Computed values

orthorhombic SrB2S4 (Cccm) / PET-OMAD-S+D3(BJ) (machine-learned potential) / isotropic shear modulus μ (Hill approximation) 30.20 GPa / Young's modulus (Voigt–Reuss–Hill average) 75.51 GPa / ν_VRH 0.250 / vL (polycrystal) 5.398 km s⁻¹ / speed of sound (shear waves, polycrystal) 3.117 km s⁻¹ / Debye temperature (elastic) 392.2 K
rhombohedral intermetallic BaRhZn2 (R3m) / SOGGA11 / D(E) averaged from about 0.2 eV below to about 0.2 eV above EF 0.514 states/eV per atom / Fermi velocity averaged over the Fermi surface 4.434 10⁵ m/s
tetragonal VMoN (vanadium molybdenum nitride) (P4/nmm) / PBEsol / volume 10.8 Å³ per atom
orthorhombic Al5NP3As (Imm2) / LDA / formation energy per atom -0.67 eV atom⁻¹
hexagonal Hf2ScN (hafnium scandium nitride) (P63/mmc), under uniaxial strain of -2.4% in the [11-20] direction / HSE06 / theoretical energy band gap 0.00 eV
K3Ag3P2 (R-3m) / MACE-MPA-0 (machine-learned potential) (remark: without LO-TO splitting) / maximum zone-center phonon frequency (no LO-TO splitting) 297 cm^-1
β-HfMo2O8 (C2/c), -3% uniaxial strain along [100] / r2SCAN / softest optical mode frequency at q = 0 (negative if unstable) 72.60 cm^-1
monoclinic Ba3CaZn4Ge4 (barium calcium zinc germanide) (C2/m) / PBEsol / volume 25.3 Å³ per atom
monoclinic Ge3C (C2/m) / HSE06 / theoretical energy band gap 0.00 eV
half-Heusler VCoSn (F-43m) / PBEsol / volume 15.7 Å³ per atom
trigonal SrCaNI (P-3m1), ε_biax = -1% in the (0001) plane / r2SCAN+SOC / energy relative to the unstrained structure 1.949 meV/atom / direction-averaged in-plane stress σip (positive for tension) -1.278 GPa
Zr4GaSnC2 (P-6m2) / PET-OMAD-S (machine-learned potential) / volume 17.1 Å³ per atom
rhombohedral Mo2TiS3Se3 (R3), lattice parameters set to Zr2TiS3Se3 values / r2SCAN / net magnetic moment μ 0.44 μ_B/atom
LaCdZnAl2 (I-4m2) / HSE06 / bulk modulus B0 68 GPa
rhombohedral Cs4BeAs2 (cesium beryllium arsenide) (R-3m) / LDA / volume 39.0 Å³ per atom
Cu4Zr2Se3S3 (Cm), -1.5% biaxial strain in the (001) plane / r2SCAN / softest optical mode frequency at q = 0 (negative if unstable) 20.96 cm^-1
tetragonal Cs5AuSOSe (P4mm) / LDA (remark: doubtful: the cell and its end members may not have kept one structure) / ΔE_mix vs. P4/mmm Cs5AuO2Se and P4/mmm Cs5AuS2Se -11.49 meV/atom
rhombohedral CsBrF2 (R-3m) / PET-MAD-S 1.6 (machine-learned potential) (remark: doubtful: it relaxed to a cell whose proportions differ from the given one's by over 8%) / elastic stiffness c11 23.02 GPa / elastic stiffness c12 15.71 GPa / elastic stiffness c13 13.74 GPa / elastic stiffness c33 8.29 GPa / elastic stiffness c44 -2.70 GPa
TiV2WN4 (P3m1) / HSE06 (remark: without LO-TO splitting) / maximum zone-center phonon frequency (no LO-TO splitting) 690 cm^-1
monoclinic KLaTi2O6 (potassium lanthanum titanium oxide) (C2/m) / PBEsol (remark: doubtful) / effective mass of electrons 1.70 m0
tetragonal Cs3RbNa4Se2Te2 (I4mm) / LDA / mh* (harmonic average over directions) 0.865 m0
NaCdP (P4/nmm) / AK13 / mh* (harmonic average over directions) 0.603 m0
tetragonal Sn3GeO8 (P-4m2), ε_biax = +2% in the (110) plane / N12 / theoretical energy band gap 0.97 eV
rhombohedral ZnSiAs2 (R3m), at 4.5 GPa / LDA+SOC / D(E) averaged from about 0.2 eV below to about 0.2 eV above EF 0.150 states/eV per atom
YSc3In2N6 (P3m1), +1.5% biaxial strain in the (10-10) plane / HSE06 / theoretical minimum vertical band gap 1.975 eV / energy relative to the unstrained structure 7.107 meV/atom / direction-averaged in-plane stress σip (positive for tension) 6.041 GPa
LiNbO3-type ZnSnO3, (11-20) in-plane biaxial strain of +3%, no out-of-plane cell relaxation / r2SCAN / static dielectric constant ε0 21.1
trigonal NbWVO9 (niobium tungsten vanadium oxide) (P3m1) / PBEsol / net magnetic moment μ 0.02 μ_B/atom
rhombohedral Mg2SSe (R-3m) / PBEsol / density ρ 3.527 g/cm3 / mean nearest-neighbour (NN) spacing 2.641 angstrom / length of lattice vector a 3.759 angstrom / c-axis lattice parameter 18.42 angstrom / mean distance between the magnesium site and the 6 closest atoms 2.659 angstrom
rhombohedral InSnSb2 (indium tin antimonide) (R-3m) / OFR2 / formation energy per atom -0.03 eV atom⁻¹
trigonal KRhSe2 (potassium rhodium selenide) (P-3m1) / OFR2 / theoretical energy band gap 0.92 eV
tetragonal AlB4P4Sb (I-4) / r2SCAN / volume 14.4 Å³ per atom
pyrite-type RuS2 (Pa-3) / LDA / volume 14.2 Å³ per atom [lab value: volume = 14.72 Å³/atom (diffraction)]